| Formula | Symmetry | System | Theory | Remark | Volume [Å³/atom] | experimental value |
|---|---|---|---|---|---|---|
| ZrAl | No. 123 | - | vdW-DF-cx | - | 18.9 | - |
| MgTi2O4 | Fd-3m | at 10 GPa | SCAN | - | 10.3 | - |
| NiAl7 | No. 187 | - | EAM (force field) | doubtful: it relaxed to a cell whose proportions differ from the given one's by over 8% | 16.2 | - |
| MnFe2CoNi8 | No. 25 | under biaxial strain of -0.8% in the (010) plane | PET-OMat-S (machine-learned potential) | - | 11.0 | - |
| Zn4Se3O | No. 8 | - | vdW-DF2 | - | 22.7 | - |
| Ti2Ta3C3Sn2 | No. 156 | - | PET-OMat-S (machine-learned potential) | - | 17.9 | - |
| LiCoF4 | No. 14 | ε_[010] = +1%, uniaxial | SevenNet-l3i5 (machine-learned potential) | - | 11.4 | unstrained LiCoF4 (P21/c): volume = 10.61 Å³/atom (diffraction) |
| TiSn3O8 | No. 47 | - | MACE-MPA-0 (machine-learned potential) | - | 10.7 | - |
| ordered In0.75Ga0.25N | No. 6 | - | GFN1-xTB (tight binding) | - | 16.1 | - |
| LaLuO3 | P21/m | -1.2% biaxial strain in the (100) plane | PET-OMat-S+D3(BJ) (machine-learned potential) | - | 14.1 | - |
| Co3Pd | No. 12 | under biaxial strain of -0.75% in the (001) plane | MEAM (force field) | - | 12.1 | - |
| LaAlTe3 | No. 156 | - | PBE+D3(BJ) | - | 34.7 | - |